{"formula": "GaZn2CuTe4", "sg": "I-42m", "xc": "HSE06", "formation energy from the elements [eV/atom]": -0.52}
{"formula": "InW15B16(001) surface", "sg": "C2", "xc": "r2SCAN", "γ_surf [J m-2]": 2.25}
{"formula": "MgAgSb", "sg": "F-43m", "case": "(210) surface", "xc": "r2SCAN", "WF [eV]": 4.10}
{"formula": "AgAsS", "sg": "Pnma", "xc": "HSE06", "calculated bandgap energy [eV]": 0.61}
{"formula": "V4O7", "sg": "P-1", "xc": "r2SCAN+U+rVV10", "bulk modulus B_0 [GPa]": 221}
{"formula": "GaNiY2", "sg": "P2_1/m", "xc": "r2SCAN", "bulk modulus B_0 [GPa]": 70}
{"formula": "GdRb3Br6(11-1) surface", "sg": "C2", "xc": "r2SCAN+rVV10", "γ_surf [J m-2]": 0.21}
{"formula": "ZnTa4B", "sg": "P4/nbm", "xc": "r2SCAN", "modulus of rigidity [GPa]": 151, "modulus of elasticity in tension [GPa]": 370}
{"formula": "ZrUC2", "sg": "R-3m", "xc": "LDA", "modulus of rigidity [GPa]": 118, "modulus of elasticity in tension [GPa]": 302}
{"formula": "W2ZrO8", "sg": "C2/c", "xc": "HSE06", "HSE06 Fermi surface complexity factor for electrons": 1, "HSE06 electron effective mass along the lightest direction [m₀]": 1.03, "HSE06 electron effective mass along the heaviest direction [m₀]": 2.42, "HSE06 minimum direct CB1–CB2 splitting near the CBM [eV]": 0.18, "assured electron complexity factor (HSE06)": 1, "assured HSE06 electron DOS effective mass [m₀]": 1.62}
{"formula": "Th2Ge(321) surface", "sg": "I4/mcm", "xc": "r2SCAN", "γ_surf [J m-2]": 1.41}
{"formula": "hexagonal ZnTe", "sg": "P6_3mc", "case": "point defect Ag_{i}", "xc": "the study of a defect in DD-RSH-CAM (with r2SCAN+rVV10's lattice and size correction)", "donor level below the CBM (DD-RSH-CAM) [eV]": 0.59, "E_A − E_VBM of the defect (DD-RSH-CAM) [eV]": 2.65, "depth of the deepest CTL from the closest band edge (DD-RSH-CAM functional) [eV]": 0.59}
{"formula": "Zn4TeS3", "sg": "P-43m", "case": "(110) surface", "xc": "r2SCAN+rVV10", "E_vac − E_CBM (semilocal DFT) [eV]": 4.19, "semi-local DFT ionization potential (IP) [eV]": 5.89}
{"formula": "Sn6GaTe8", "sg": "R-3", "xc": "r2SCAN+rVV10", "modulus of rigidity [GPa]": 10, "modulus of elasticity in tension [GPa]": 26}
{"formula": "LaYO4", "sg": "Cm", "xc": "HSE06", "V/N [Å³ per atom]": 14.1}
{"formula": "SnGa2Mn5", "sg": "I4/mmm", "xc": "r2SCAN", "remark": "the magnetic order is undecided", "maximum atomic magnetic moment μ_max [μB]": 4.02, "saturation magnetization [T]": 0.00, "magnitude of the spin polarisation P at the Fermi energy [%]": 0.00, "energy change from FM to the most stable non-FM ordering [meV per magnetic atom]": -70}
{"formula": "C16 NiZr2(211) surface", "sg": "I4/mcm", "case": "spin polarisation off", "xc": "r2SCAN+rVV10", "WF [eV]": 4.00}
{"formula": "Nb3Sc2Ge3", "sg": "Amm2", "xc": "r2SCAN+rVV10", "V/N [Å³ per atom]": 17.8}
{"formula": "PdSr2O3(001) surface", "sg": "Immm", "xc": "r2SCAN", "γ_surf [J m-2]": 0.73}
{"formula": "Pt5Ir", "sg": "C2/m", "xc": "r2SCAN", "ρ_calc [g/cc]": 21.39, "decomposition energy (negative if stable) [meV per atom]": 40, "E_coh [eV/atom]": 5.88, "DOS(E_F) [per eV per atom]": 1.53}
{"formula": "As4Se3", "sg": "Pnma", "xc": "HSE06+D3", "magnetic moment [μB/atom]": 0.00}
{"formula": "Zn3Cd12GeSe16", "sg": "I-43m", "xc": "HSE06", "calculated electronic band gap E_g with SOC included [eV]": 1.26}
{"formula": "CuRe2Ti3(001) surface", "sg": "P4/mmm", "xc": "the study of adsorption in HSE06 (starting from r2SCAN's structures)", "HSE06 adsorption energy of OH [eV]": -1.62, "HSE06 adsorption energy of Cl [eV]": -2.26, "HSE06 adsorption energy of Cl relative to that of OH [eV]": -0.646}
{"formula": "beta-Si3N4(12-30) surface", "sg": "P6_3/m", "xc": "r2SCAN", "γ_surf [J m-2]": 2.44, "experiment": "Si3N4 (phase not stated): mean surface energy 1.8 J/m² (clean powder surface)"}
{"formula": "Sc4Y2O9", "sg": "P-3c1", "xc": "r2SCAN", "bulk modulus B_0 [GPa]": 172}
{"formula": "Sr2Si5N8", "sg": "Cc", "xc": "the study of doping limits (r2SCAN, against HSE06's band edges)", "n-type Fermi-level limit below E_C [eV]": 0.44, "p-type pinning energy relative to the VBM [eV]": 0.35}
{"formula": "ScBiO4(001) surface", "sg": "P2/c", "case": "on: anion", "xc": "r2SCAN", "adsorption energy of atomic hydrogen on a surface anion [eV]": -1.33}
{"formula": "anti-NiAs-type RhB", "xc": "r2SCAN", "formation energy from the elements [eV/atom]": -0.43}
{"formula": "telluronevskite (Bi3TeSe2)", "sg": "P-3m1", "xc": "r2SCAN+rVV10", "V/N [Å³ per atom]": 31.7}
{"formula": "Al5Rh3Ca2(100) surface", "sg": "Ibam", "xc": "r2SCAN", "WF [eV]": 2.84}
{"formula": "1T-ZrS2(0001) surface", "xc": "r2SCAN+rVV10", "IP [eV]": 6.77, "experiment": "ZrS2 (P-3m1): ionisation energy 6.9 eV (single crystal, (001) face, photoemission threshold)"}
{"formula": "RhCaAs2", "sg": "Cmcm", "xc": "r2SCAN", "V/N [Å³ per atom]": 20.0}